First-principles data

| crystal | symmetry | case | method | remark | result | experimental value |
|---|---|---|---|---|---|---|
| Al8Cu4Np | I4/mmm, tetragonal | +4.5% equibiaxial strain in (001) | DFT-r2SCAN | doubtful: the result may have an error that comes from the set-up or the analysis | highest spin moment of any atom 3.851 μB | - |
| ULi3O4 | I4/mmm, tetragonal | - | DFT-HSE06 | - | highest spin moment of any atom 0.817 μB | - |
| C4MnNTe5 | C2/c | - | rVV10 | doubtful: differences from other cells or methods may come from unequal k-meshes, smearings or other settings | highest spin moment of any atom 0.969 μB | - |
| IrFe3N | Pm-3m, cubic | - | HSE12s | - | highest spin moment of any atom 3.320 μB | - |
| LaMnSbO6 | P312 | -1% biaxial strain in the (0001) plane | r2SCAN+rVV10 | - | highest spin moment of any atom 2.626 μB; orbital magnetic moment μ_L of the most magnetic species -0.018 μB; strain energy E_s 2.476 meV per atom; half-trace of the in-plane stress tensor (compression negative) -3.049 GPa | - |
| FeAuIBr3 | P1, triclinic | - | r2SCANh | - | highest spin moment of any atom 3.858 μB | - |
| PtCoMn2 | Cmmm, orthorhombic | lattice parameters set to Mn2CoNi values | DFT-PBEsol | doubtful | highest spin moment of any atom 0.346 μB | - |
| MnCr2TiSe6 | R3 | - | MS0 | - | highest spin moment of any atom 4.241 μB | - |
| CsCoCl3 (cesium cobalt trichloride) | P63/mmc, hexagonal | +0.75% equibiaxial strain in (0001) | DFT-r2SCAN | - | highest spin moment of any atom 2.620 μB; strain energy E_s 0.143 meV per atom; half-trace of the in-plane stress tensor (compression negative) 0.305 GPa | unstrained CsCoCl3 (P63/mmc): ordered moment = 3.11 μB (single crystal, for Co, neutron diffraction) |
| CrGeF4 | C2/c, monoclinic | - | PBE0 | not the ground state | highest spin moment of any atom 3.298 μB | - |
| CoNiK2H6 | P-3m1, trigonal | - | N12-SX | - | highest spin moment of any atom 0.955 μB | - |
| U2RuGa8 | P4/mmm | - | DFT-r2SCAN | not the ground state; doubtful | highest spin moment of any atom 2.278 μB | - |
| TcMnF6 | Fm-3m, cubic | FM | WC | - | highest spin moment of any atom 4.498 μB | - |
| InMoO4 | Cmmm, orthorhombic | - | HSEsol | - | highest spin moment of any atom 0.909 μB | - |
| MnIr | P4/mmm, tetragonal | +2.4% [110]/[001] shear strain | DFT-r2SCAN | doubtful: the result may have an error that comes from the set-up or the analysis | highest spin moment of any atom 3.447 μB | - |
| AuUCsTe3 | Cmcm, orthorhombic | +1.2% equibiaxial strain in (010) | DFT-r2SCAN | doubtful: the cells may be in different spin or electronic states, so their differences needn't come from the stated change | highest spin moment of any atom 2.269 μB; strain energy E_s -1.709 meV per atom | - |
| Ir5Cr | Cmmm, orthorhombic | up-up-down spin configuration | MS-PBEl | - | highest spin moment of any atom 1.755 μB | - |
| VInBaF6 | P312, trigonal | - | DFT-HSE06 | - | highest spin moment of any atom 1.867 μB | - |
| AlB2-type manganese diboride | - | +2.25% [1-100]/[0001] shear strain | HISS | doubtful: the result may have an error that comes from the set-up or the analysis | highest spin moment of any atom 3.640 μB | unstrained MnB2 (P6/mmm): ordered moment = 2.6 μB (for Mn, by neutron diffraction) |
| ErSeI | Pmmn, orthorhombic | - | r2SCAN+D3(BJ) | not the ground state | highest spin moment of any atom 2.946 μB | - |
| cubic SrVO3 | Pm-3m | +4.5% shear strain between [110] and [001] | DFT-HSE06 | - | highest spin moment of any atom 0.849 μB | - |
| GdCsTe2 | P63/mmc, hexagonal | - | DFT-r2SCAN | - | highest spin moment of any atom 6.784 μB | - |
| NpI3 | P63/m | - | DFT-HSE06 | not the ground state | highest spin moment of any atom 3.913 μB | - |
| IrY6O12 | R-3, rhombohedral | uniaxially strained by +3% along [0001] | DFT-PBEsol | - | highest spin moment of any atom 1.551 μB; strain energy E_s 6.527 meV per atom; uniaxial stress (+ tensile, − compressive) 5.226 GPa | - |